DFT results

| Formula | Space group | System | Theory | Computed band gap [eV] | measured |
|---|---|---|---|---|---|
| wurtzite magnesium sulfide | P63mc | - | PBE0 | 5.2 | - |
| zinc chloride | R-3m | at 0.5 GPa | LDA | 3.9 | - |
| MgZn3O4 | P3m1 | -1% biaxial strain in the (0001) plane | HSE06@PBE | 3.0 | MgZn3O4 (alloy, P63mc): band gap = 3.83 eV (film, optical absorption) |
| Sn2S3Se | Cm | at 6 GPa | HSE06@PBE | 1.3 | - |
| delafossite copper aluminum oxide | R-3m | - | GW (G₀W₀@PBE) | 3.2 | - |
| InAlPBi | Pm | - | LDA | 0.0 | - |
| β-GaAlO3 | C2/m | - | HSE06@PBE | 4.8 | GaAlO3 (alloy, R-3c): band gap = 6.45 eV (film, XPS energy-loss onset) |
| YAl3N4 | Cmmm | +3% biaxial strain in the (001) plane | PBE | 1.7 | - |